Calculated properties

formula; space group; functional; remark; result; measured
CeNiSi2; Cmcm, no. 63; r2SCAN; -; "site magnetic moment (max.) 0.64 μ_B; net magnetization 0.00 T; abs((N_↑ − N_↓)/(N_↑ + N_↓)) at EF 0.0 %; ferromagnetic stabilization energy relative to the lowest competing magnetic order -14 meV per magnetic atom"; -
GdRu2GeC; Cmcm; r2SCAN; -; "site magnetic moment (max.) 7.00 μ_B; net magnetization 0.00 T; abs((N_↑ − N_↓)/(N_↑ + N_↓)) at EF 0.0 %; ferromagnetic stabilization energy relative to the lowest competing magnetic order -3 meV per magnetic atom"; -
Y2CoGe2; C2/m, no. 12; r2SCAN; -; "site magnetic moment (max.) 1.21 μ_B; net magnetization 0.06 T; abs((N_↑ − N_↓)/(N_↑ + N_↓)) at EF 59 %; ferromagnetic stabilization energy relative to the lowest competing magnetic order 5 meV per magnetic atom"; -
Cs5GdO4; I-4, no. 82; r2SCAN; the magnetic order is undecided; "site magnetic moment (max.) 6.81 μ_B; net magnetization 0.24 T; ferromagnetic stabilization energy relative to the lowest competing magnetic order 0.0 meV per magnetic atom"; -
CrFeP2; Pmn21, no. 31; r2SCAN; -; "site magnetic moment (max.) 1.88 μ_B; net magnetization 0.75 T; abs((N_↑ − N_↓)/(N_↑ + N_↓)) at EF 40 %; ferromagnetic stabilization energy relative to the lowest competing magnetic order 12 meV per magnetic atom"; -
BaCo2Ge2; I4/mmm, no. 139; r2SCAN; -; "site magnetic moment (max.) 1.30 μ_B; net magnetization 0.00 T; abs((N_↑ − N_↓)/(N_↑ + N_↓)) at EF 0.0 %; ferromagnetic stabilization energy relative to the lowest competing magnetic order -47.9 meV per magnetic atom"; -
U2CoSb4; P-4m2, no. 115; r2SCAN; -; "site magnetic moment (max.) 2.32 μ_B; net magnetization 0.00 T; abs((N_↑ − N_↓)/(N_↑ + N_↓)) at EF 0.0 %"; UCo0.5Sb2 (alloy, P4/nmm): saturation moment per atom = 0.3171 μB (1.9 K, spontaneous magnetization along the easy axis)
Ru2VGe; Fm-3m, no. 225; r2SCAN; the magnetic order is undecided; "site magnetic moment (max.) 1.04 μ_B; net magnetization 0.22 T; abs((N_↑ − N_↓)/(N_↑ + N_↓)) at EF 98 %; ferromagnetic stabilization energy relative to the lowest competing magnetic order 4 meV per magnetic atom"; -
rock-salt NpP; -; r2SCAN; -; "site magnetic moment (max.) 3.52 μ_B; net magnetization 0.95 T; abs((N_↑ − N_↓)/(N_↑ + N_↓)) at EF 48 %; ferromagnetic stabilization energy relative to the lowest competing magnetic order 34 meV per magnetic atom"; ordered moment = 2.2 μB (for Np)
YFeBr; P-3m1, no. 164; r2SCAN+rVV10; the magnetic order is undecided; "site magnetic moment (max.) 1.75 μ_B; net magnetization 0.19 T; abs((N_↑ − N_↓)/(N_↑ + N_↓)) at EF 65 %; ferromagnetic stabilization energy relative to the lowest competing magnetic order 0.0 meV per magnetic atom"; -
hexagonal GdCl3; -; r2SCAN; the magnetic order is undecided; "site magnetic moment (max.) 6.98 μ_B; net magnetization 0.83 T; ferromagnetic stabilization energy relative to the lowest competing magnetic order 0.0 meV per magnetic atom"; saturation magnetisation = 0.845 T (maximum (low-temperature limit) value)
Na2EuYb2; P-3m1, no. 164; r2SCAN+rVV10; the magnetic order is undecided; "site magnetic moment (max.) 7.27 μ_B; net magnetization 0.00 T; abs((N_↑ − N_↓)/(N_↑ + N_↓)) at EF 0.0 %; ferromagnetic stabilization energy relative to the lowest competing magnetic order -1 meV per magnetic atom"; -
BaAcAl6; P4/nmm, no. 129; r2SCAN; the magnetic order is undecided; "site magnetic moment (max.) 0.18 μ_B; net magnetization 0.04 T; abs((N_↑ − N_↓)/(N_↑ + N_↓)) at EF 1 %"; -
NpOTe; P4/nmm; r2SCAN; the magnetic order is undecided; "site magnetic moment (max.) 2.83 μ_B; net magnetization 0.00 T; abs((N_↑ − N_↓)/(N_↑ + N_↓)) at EF 0.0 %"; -
HgCo2S2; I4/mmm; PBE; -; "site magnetic moment (max.) 0.46 μ_B; net magnetization 0.10 T; abs((N_↑ − N_↓)/(N_↑ + N_↓)) at EF 41 %; ferromagnetic stabilization energy relative to the lowest competing magnetic order 0.0 meV per magnetic atom"; -
EuZnAsF; R-3m, no. 166; r2SCAN; -; "site magnetic moment (max.) 6.72 μ_B; net magnetization 1.04 T; ferromagnetic stabilization energy relative to the lowest competing magnetic order 2 meV per magnetic atom"; -